First-principles data

Within HSE06 hybrid DFT, LuIr4Au in F-43m (fixed LuNi4Au cell) is found to have a near-Fermi-level density of states (DOS, window half-width ≈ 0.2 eV) of 0.623 states/eV per atom.
Within HISS, PbSi4C in Imm2 (-3.6% uniaxial strain along [010]) is found to have a computed band gap Eg of 0.00 eV.
Ag2HgSnS4 in I-42m (under uniaxial strain of -1% in the [001] direction) was studied in HISS, where its computed minimum direct band gap equals 1.530 eV, its E_strain equals 0.249 meV atom⁻¹ and its uniaxial stress σ (positive in tension) equals -0.321 GPa. In experiments on unstrained Ag2HgSnS4 (wurtzite-stannite, Pmn21), the band gap is 1.32 eV.
Within r²SCAN+rVV10, CdZn5Te6 in R3m is found to have an average volume per atom of 29.1 Å3/atom.
Tl2ZnF4 in I4/mmm was studied in r2SCAN meta-GGA, where its formation energy from the elements equals -2.22 eV/atom.
Within DFT (PBEsol), AlB4N5 in I-4m2 (at p = 7.5 GPa) is found to have an average volume per atom of 6.5 Å3/atom.
CsRb4F5 in C2/m was studied in PBEsol+D3(BJ), where its computed band gap Eg equals 5.75 eV.
RbNaI2O6 in Pm was studied in HSE12s, where its electron effective mass m* equals 0.51 m_0.
Within PET-OMat-S (machine-learned potential), Be4ZnSe5 in R3m is found to have a formation energy from the elements of -0.76 eV/atom.
scrutinyite (PbO2) was studied in DFT (PBEsol), where its average volume per atom equals 13.7 Å3/atom. Experimentally, it has a volume of 13.49 Å³/atom (diffraction).
Within r²SCAN+SOC, TaW4 in R-3m (-1% biaxial strain parallel to (11-20)) is found to have a near-Fermi-level density of states (DOS, window half-width ≈ 0.2 eV) of 0.352 states/eV per atom, an E_strain of 5.225 meV atom⁻¹ and a mean in-plane stress (negative in compression) of -5.210 GPa.
Within r2SCAN meta-GGA, Cs2LiInCl6 in P-3m1 (under uniaxial strain of -0.75% in the [1-100] direction) is found to have a lowest zone-centre optic mode frequency (negative when imaginary) of 36.38 cm⁻¹.
InGaPBi in P3m1 (on the lattice of InGaPSb) was studied in WC, where its computed band gap Eg equals 0.00 eV.
InSnBi in F-43m was studied in DFT (PBEsol), where its near-Fermi-level density of states (DOS, window half-width ≈ 0.2 eV) equals 0.380 states/eV per atom, its mean carrier speed at the Fermi energy equals 6.949 10⁵ m/s, its elastic tensor component C11 equals 45.05 GPa, its elastic tensor component C12 equals 37.65 GPa and its elastic tensor component C44 equals -1.09 GPa.
Within DFT-LDA, HP1-SiS2 in P2_1/c is found to have a lowest zone-centre optic mode frequency (negative when imaginary) of 79.45 cm⁻¹.
AgAu2Cu2 in C2/m was studied in PET-OMAD-S (machine-learned potential), where its formation energy from the elements equals -0.01 eV/atom.
Within DFT (PBEsol), Li6OTe2 in P-3m1 is found to have a static relative permittivity of 16.1.
Within r2SCAN meta-GGA, SbAs3N4O4 in P1 is found to have a maximum phonon frequency at Γ (simulation cell) of 990.5 cm⁻¹ and an excess enthalpy over a mechanical mixture of Cc SbNO and Cc AsNO of 1.391 meV atom⁻¹.
ZrPdSi in P-62m was studied in vdW-DF3-opt2 (remark: doubtful: it includes the strain energy of another functional's geometry), where its formation energy from the elements equals -0.97 eV/atom.
Within DFT (PBEsol), CdHgSe2 in Cm ((001) biaxial strain, ε∥ = +1.5%, ε⊥ = 0) (remark: without LO-TO splitting) is found to have a highest-frequency Γ mode without LO–TO splitting of 172 cm⁻¹.
Within DFT (PBEsol), FeBe3 in P4/mmm (remark: not the ground state) is found to have a near-Fermi-level density of states (DOS, window half-width ≈ 0.4 eV) of 0.517 states/eV per atom, a maximum phonon frequency at Γ (simulation cell) of 600.4 cm⁻¹ and a largest local spin magnetic moment μ_spin of 1.033 Bohr magnetons.
Within MACE-MPA-0 (machine-learned potential), Ca2PbWO6 in C2/m (remark: doubtful: the cell and its end members may not have kept one structure) is found to have an excess enthalpy over a mechanical mixture of C2/m Ca3WO6 and C2/m Pb3WO6 of 53.20 meV atom⁻¹.
TiSiC2 in P-4m2 (under uniaxial strain of +2.4% in the [100] direction) was studied in SCAN+rVV10, where its average volume per atom equals 11.8 Å3/atom.
Li4HgSb2 in R-3m was studied in PET-OMAD-S+D3(BJ) (machine-learned potential), where its lowest zone-centre optic mode frequency (negative when imaginary) equals -37.99 cm⁻¹.